GaTlF6 in R-3, #148; DD-RSH-CAM; calculated energy gap 8.39 eV
Al2Ni2VTa in P-4m2, #115; HSEsol+SOC (remark: doubtful: the gap is so narrow that the bands may be crossed or inverted); calculated energy gap 0.08 eV
ordered SnS1.5Se0.25Te0.25 in R3m, #160; B1WC; calculated energy gap 1.06 eV
CaIrMnSi2 in I-4m2; HSE03; calculated energy gap 0.00 eV
Fe2CeP2 in I4/mmm, #139; r2SCAN; calculated energy gap 0.00 eV
CuYSi in P4/nmm, #129; BEEF-vdW; calculated energy gap 0.00 eV
AlRhF6 in R-3, +1.5% uniaxial strain along [1-100]; B3PW91; calculated energy gap 4.49 eV
half-Heusler LiZnAs in F-43m, +2% uniaxial strain along [110]; PBEsol; calculated energy gap 0.58 eV; vs measured: unstrained LiZnAs (F-43m): band gap = 1.51 eV (300 K, optical absorption edge)
IrSrGe3 in Fmm2, #42; optB88-vdW; calculated energy gap 0.00 eV
Al2AgCuC2O2Cl8 in P1, #1, under uniaxial strain of +1.5% in the [010] direction; DD-RSH-CAM; calculated energy gap 8.39 eV
α-quartz SiO2 in P3221, +6.75% shear strain between [1-100] and [0001]; RS-DDH; calculated energy gap 9.96 eV; vs measured: unstrained SiO2 (quartz, P3121): band gap = 9.0 eV (approximate)
Mg3RbCs2H9 in R-3m, #166, under uniaxial strain of -3% in the [11-20] direction; PBEsol; calculated energy gap 2.71 eV
ordered Hf0.5Ti0.5O2 in I41/amd, #141; PBEsol; calculated energy gap 3.57 eV; vs measured: Hf0.5Ti0.5O2 (orthorhombic, Pbcn): optical gap = 3.42 eV (film, annealed, indirect allowed transition, XPS Hf:Ti 0.38:0.62, optical absorption)
PtCaSiN in P4/nmm, #129; r2SCAN; calculated energy gap 0.00 eV
NbLaBa2O6 in R-3, #148, same cell size and shape as Ba2LaBiO6; DD-PBE0; calculated energy gap 5.05 eV
boron monoselenide (BSe) in P-3m1, #164, same cell size and shape as BS; HSE06+D3(BJ); calculated energy gap 2.73 eV
Pd2V3 in I4/mmm, #139; HSE06; calculated energy gap 0.00 eV
ordered Cs0.5K0.5LiSe in P4mm, #99; HSE06; calculated energy gap 3.27 eV
ordered In0.25Al0.25Ga0.5P0.75As0.25 in Pm, #6; HSE06; calculated energy gap 1.90 eV
GaKGeSe4 in I-4, #82; r2SCAN; calculated energy gap 2.53 eV; vs measured: GaKGeSe4 (monoclinic): band gap = 2.32 eV
MoW4Ta2 in R-3m, #166; HSE06; calculated energy gap 0.00 eV
ordered CuIn0.5Ga0.5SeS in Fmm2, #42, under uniaxial strain of -2.25% in the [010] direction; HSE06; calculated energy gap 1.17 eV; vs measured: CuIn0.5Ga0.5SeS (alloy, I-42d): band gap = 1.56 eV (nanostructure, 295 K, optical absorption)
SrNa2SiO4 in I-42m, #121; GW (G0W0@HSE06); calculated energy gap 7.08 eV
yttrium digermanate (Y2Ge2O7) in C2/m, #12, under biaxial strain of +2% in the (001) plane, other dimensions fixed; HSE06; calculated energy gap 5.70 eV
Cs2Li2Cd2Te3Se in C2; HSE06; calculated energy gap 2.37 eV
zirconium(IV) selenide (ZrSe2) in Pbca, #61; HSE06; calculated energy gap 1.35 eV; vs measured: ZrSe2 (P-3m1): band gap = 1.2 eV
In2AgCuSe4 in I-4, #82; r²SCAN0; calculated energy gap 1.75 eV; vs measured: In2AgCuSe4 (alloy, I-42d): band gap = 1.14 eV (film, optical absorption)
MnP-type NiSi in Pnma, +2% biaxial strain in the (100) plane, other dimensions held; HSE06; calculated energy gap 0.00 eV; vs measured: unstrained NiSi (Pnma): band gap = 0 eV (metallic, no gap)
ordered MgTe0.5Se0.5 in P-4m2, #115; HSE06; calculated energy gap 2.82 eV
ZrSe5 in Cmcm, #63, under uniaxial strain of -2.4% in the [001] direction, other dimensions fixed; LDA; calculated energy gap 0.00 eV
ordered NaBr0.25Cl0.75 in Amm2, #38; M05-2X; calculated energy gap 8.10 eV
Pt4Si3Ge in Pm, -1% uniaxial strain along [001]; r2SCAN; calculated energy gap 0.00 eV